Zr3GeO8 in I-42m, tetragonal | DFT (r2SCAN) | K0: 219 GPa
K2SnSbCl in P3m1, trigonal | r2SCAN+rVV10 | K0: 24 GPa
Ti5In3 in P6_3/mcm, hexagonal | DFT (r2SCAN) | K0: 99 GPa
Pt3TiO8 in P-1, triclinic | r2SCAN+U | K0: 108 GPa
Li2CuVSe2S2 in P2 | DFT (r2SCAN) | K0: 17 GPa
BNH in Cmcm, orthorhombic | r2SCAN+rVV10 | K0: 49 GPa
Fe(OH)F in R3m, rhombohedral | r2SCAN+rVV10 | K0: 77 GPa
Ni3Be4Si2 in R3m, rhombohedral | DFT-PBEsol | K0: 173 GPa
NbP in I4_1md, tetragonal | DFT (r2SCAN) | K0: 195 GPa; vs observed: bulk modulus = 207 GPa (synchrotron XRD in a diamond anvil cell)
Li4Au2InSn in P-4m2, tetragonal | DFT (r2SCAN) | K0: 63 GPa
HfMn6GaSn5 in P-6m2 | DFT (r2SCAN) | K0: 69 GPa
CrIr2V3O12 in Imm2, orthorhombic | r2SCAN+U | K0: 110 GPa
WAl2C2 in P-6m2, hexagonal | DFT (r2SCAN) | K0: 205 GPa
ZnIn2SnP4 in I-42m, tetragonal | r2SCAN+rVV10 | K0: 73 GPa
Be2NiO3 in Cmc2_1, orthorhombic | DFT (r2SCAN) | K0: 198 GPa
NaLiBrCl in R3m, rhombohedral | DFT (r2SCAN) | K0: 27 GPa
TiNb2Mo in F-43m, cubic | DFT (r2SCAN) | K0: 177 GPa
ZnBe3Se4 in I-42m, tetragonal | DFT (r2SCAN) | K0: 76 GPa
ZnAlSbTe in R3m | r2SCAN+rVV10 | K0: 54 GPa
Ti12Ir3Si in Fm-3, cubic | DFT-PBEsol | K0: 167 GPa
FeSi-type RuSi in P2_13, cubic | DFT (r2SCAN) | K0: 222 GPa
Sc2NiCu in Fm-3m, cubic | r2SCAN+rVV10 | K0: 109 GPa
Sc5MoTcC7 in Amm2 | DFT (r2SCAN) | K0: 169 GPa
NiPdSi2 in Pmc2_1, orthorhombic | DFT (r2SCAN) | K0: 172 GPa
Rh4Pd4Ge in I4/mmm, tetragonal | DFT (r2SCAN) | K0: 201 GPa
MgCu9Sn2 in P-4m2, tetragonal | DFT (r2SCAN) | K0: 123 GPa
CaAl2Si2O8 in P-3c1, trigonal | DFT (r2SCAN) | K0: 105 GPa; vs observed: CaAl2Si2O8 (anorthite, P-1): bulk modulus = 84.2 GPa (298 K, adiabatic, Voigt-Reuss-Hill average)
Ti8NbGa2SbH3 in P4/mmm | DFT-PBEsol | K0: 141 GPa
PbHfV2O8 in P21/c | r2SCAN+U | K0: 112 GPa
Zr6AlO in R-3, rhombohedral | DFT (r2SCAN) | K0: 114 GPa
InNbS2 in P-6m2, hexagonal | DFT (r2SCAN) | K0: 57 GPa
GdMnCu4 in F-43m, cubic | DFT (r2SCAN) | K0: 107 GPa